r²SCAN gives tetragonal LaPd2Ge2 in I4/mmm, tetragonal a density of 8.481 g/cm^3, a ⟨d_NN⟩ of 2.689 Å, a unit-cell parameter a of 4.384 Å, a lattice parameter c of 10.13 Å and an avg. NN distance at the La site (16 neighbors) of 3.347 Å. Experiment gives it a = 4.338, c = 10.063 Å (CeAl2Ga2 type).

r²SCAN gives tetragonal ScAlN2 in P-4m2, tetragonal a directionally averaged hole effective mass (harmonic mean) of 1.901 m0.

PET-OMat-S (machine-learned potential) predicts that trigonal B2NP in P3m1, trigonal (under biaxial strain of -0.75% in the (0001) plane) has a strain energy per atom of 1.395 meV atom⁻¹ and an avg. in-plane stress (+ = tension) of -3.541 GPa.

PBEsol gives D022-TiGa3 in I4/mmm (+0.5% biaxial strain in the (001) plane) an atomic volume of 15 Å^3/atom. When unstrained TiGa3 (I4/mmm) is measured, the volume is 15.67 Å³/atom (diffraction).

PBEsol gives zinc blende cadmium sulfide in F-43m, cubic a density of 4.835 g/cm^3, a ⟨d_NN⟩ of 2.526 Å, a unit-cell parameter a of 5.833 Å and an avg. NN distance at the Cd site (4 neighbors) of 2.526 Å. Experiment gives it a density of 4.82 g/cm³ (cubic) and a = 5.818 Å (β (cubic)).

LDA predicts that rhombohedral GaAlP2 in R3m, rhombohedral has an atomic volume of 20 Å^3/atom.

PBE gives NbMoAlC in P-6m2 an atomic volume of 14 Å^3/atom.

PET-OMat-S (machine-learned potential) predicts that trigonal lithium zirconium nitride in P-3m1, trigonal (-1% strain applied along the [11-20] axis) has an atomic volume of 10 Å^3/atom.

PBEsol predicts that tetragonal CdSnSe2 in P-4m2, tetragonal (lattice fixed to that of CdZnSe2) (remark: doubtful) has a near-Fermi-level density of states (DOS, window half-width ≈ 0.2 eV) of 0.286 states/eV per atom.

r²SCAN gives RbAg3Br4 in Pm-3m (remark: doubtful: it includes the strain energy of another functional's geometry) an enthalpy of mixing ΔH_mix from the Fm-3m end members RbBr and AgBr of 136.4 meV atom⁻¹.

HSE06@PBE gives tetragonal strontium gallium tantalate in I4/m, tetragonal a calculated lowest direct bandgap of 6.051 eV.

RPBE gives trigonal NiGa2 in P-3m1, trigonal (lattice fixed to that of NiAl2) (remark: doubtful) a Fermi-surface average of v_F of 6.132 10⁵ m/s.

revPBE+D3(BJ) gives InAlN2 in R3m an atomic volume of 13 Å^3/atom.

optB88-vdW gives gallium-I a near-Fermi-level density of states (DOS, window half-width ≈ 0.2 eV) of 0.227 states/eV per atom and a Fermi-surface average of v_F of 7.547 10⁵ m/s.

PBEsol gives hexagonal germanium dioxide an atomic volume of 14 Å^3/atom. When it is measured, the volume is 13.54 Å³/atom (298 K, diffraction).

PBEsol gives Ag in Fm-3m an intrinsic resistivity at 300 K of 2 μΩ-cm. When it is measured, the resistivity is 1.59 μΩ cm (DC).